Calculated properties

CsYTe2 in P63/mmc was studied in DFT-HSE06, where its calculated smallest direct gap equals 2.810 eV.
BiSbSeTe2 in P2/m was studied in DFT (LDA) (remark: doubtful: the gap is so narrow that the bands may be crossed or inverted), where its calculated smallest direct gap equals 0.056 eV.
ordered Ga0.5Al0.5As in P3m1 was studied in DD-RSH-CAM, where its calculated smallest direct gap equals 1.609 eV.
CaMgBiBr in R-3m (keeping the CaMgBiI lattice) was studied in evGW0@r2SCAN, where its calculated smallest direct gap equals 2.294 eV.
Within DFT-HSE06, Lu2Si2O7 in Fd-3m is found to have a calculated smallest direct gap of 7.203 eV. Measurements on Lu2Si2O7 (C2/m) find an optical gap of 7.15 eV (10 K, exciton peak in synchrotron VUV luminescence excitation).
PbZnSe2 in I-42d was studied in M06, where its calculated smallest direct gap equals 2.401 eV.
Within WC, AgSc2AsSe2 in I-4m2 (+3% uniaxial strain parallel to [100]) is found to have a calculated smallest direct gap of 1.413 eV.
Within HISS, CuAu-ordered CuInS2 in P-4m2 ((001)-plane biaxial strain: +0.5%) is found to have a calculated smallest direct gap of 1.780 eV, an energy relative to the unstrained cell of 0.290 meV/atom and a mean in-plane stress, positive in tension of 0.436 GPa. Experimentally, unstrained CuInS2 (I-42d) has a band gap of 1.57 eV.
InGaSSe2 in Cc (-1.5% biaxial (010) strain at constant perpendicular cell length) was studied in DFT-HSE06, where its calculated smallest direct gap equals 2.133 eV.
ordered Al0.75Ga0.25N in P-4m2 was studied in DFT-PBEsol, where its calculated smallest direct gap equals 3.240 eV. In the lab, Al0.75Ga0.25N (alloy, wurtzite, P63mc) shows a band gap of 5.25 eV (film, 300 K, deep-UV photoluminescence).
Within DFT-HSE06, CsAcSe2 in P6_3/mmc ((11-20)-plane biaxial strain: +1.6%) is found to have a calculated smallest direct gap of 3.462 eV.
ordered Cd0.2Zn0.8S0.4Te0.6 in R3m ((10-10)-plane biaxial strain: -1.6%) was studied in DFT-r2SCAN, where its calculated smallest direct gap equals 0.851 eV.
Within PBEsol+D3, InAlBP3 in Cm (-1.2% uniaxial strain along [010]) is found to have a calculated smallest direct gap of 0.540 eV.
Within DFT-HSE06, SrO2 in Immm is found to have a calculated smallest direct gap of 4.426 eV.
ordered In0.5Al0.5P0.5As0.5 in Pmm2 (+1.5% uniaxial strain parallel to [001]) was studied in evGW0@r2SCAN, where its calculated smallest direct gap equals 1.708 eV.
HgZnSe2 in Cm (at 1 GPa) was studied in MN12-SX, where its calculated smallest direct gap equals 0.877 eV.